Calculated properties

[DFT (PBE)] fcc nickel, (001) slab, 6.9 Å thick layer: net magnetization = 0.69 μ_B/atom
[PBE0@PBE] ordered In0.5Ga0.5S0.5Se0.5 (Cm), two-dimensional structure, 2 ML: calculated bandgap energy = 2.78 eV
[DFT (LDA)] InTe (Fm-3m), (110) surface, 13.1 Å film: E_vac − E_F = 4.45 eV
[DFT (PBE)] Au1 Bi2 Cu1 Fe2 (P-4m2), (001) slab, 15.2 Å thick layer: electronic DOS in a window of about ±0.2 eV centered on the Fermi energy = 1.000 states/eV per atom, spin polarization around the Fermi energy = -50.70 %, largest on-site spin moment = 2.683 Bohr magnetons
[AM05] cubic Laves phase ZrZn2, neutral Zn-site vacancy, 24-atom supercell (remark: doubtful): electronic DOS in a window of about ±0.4 eV centered on the Fermi energy = 0.979 states/eV per atom
[HSE06@PBE] cubic zinc telluride, (110) slab, 10.7 Å thick layer: ionization potential (IP) = 5.63 eV [measured: ionisation energy = 5.76 eV ((110) face)]
[DFT (PBEsol)] germanium(IV) oxide (I4_1/amd): calculated bandgap energy = 2.36 eV [measured: GeO2 (amorphous): optical gap = 5.63 eV]
[DFT (PBEsol)] Ag1 Ge1 Hf1 (I4/mmm), neutral Hf self-interstitial, 30-atom supercell: electronic DOS in a window of about ±0.4 eV centered on the Fermi energy = 0.360 states/eV per atom
[revTPSS] ordered Ge0.25Si0.75O2 (C2), Al substituting for Si (site 1 of 2), substituted fraction x = 1/6: total spin magnetic moment of the cell = 1 Bohr magnetons, largest on-site spin moment = 0.153 Bohr magnetons
[GLLB-SC] Ge2 Se1 Sn1 Te2 (P3m1), (11-20) slab, 4.2 Å thick layer: calculated min. direct gap = 1.407 eV
[revPBE] ordered Hf0.5Zr0.5O2 (Pc) (remark: doubtful: it includes the strain energy of another functional's geometry): excess enthalpy over a mechanical mixture of P21/c HfO2 and P21/c ZrO2 = 0.533 meV/atom
[hybrid DFT (HSE06)] zinc-blende cadmium monosulfide (F-43m): calculated bandgap energy = 2.21 eV [measured: band gap = 2.42 eV (sphalerite, 298 K)]